DFT results

Crystal	Space group	Case	Functional	Result	measured
β-Si3N4	P63/m	-2.4% biaxial strain in the (0001) plane, other dimensions held	PBEsol	lowest optical phonon at the zone centre (negative if imaginary) 155.1 cm⁻¹; mean electronic relative permittivity 4.266	unstrained Si3N4 (P63/m): electronic permittivity = 4
Nb	-	-	LDA	density of states within about 0.2 eV of the Fermi level 1.538 states/eV per atom; mean Fermi velocity 5.541 10⁵ m/s	-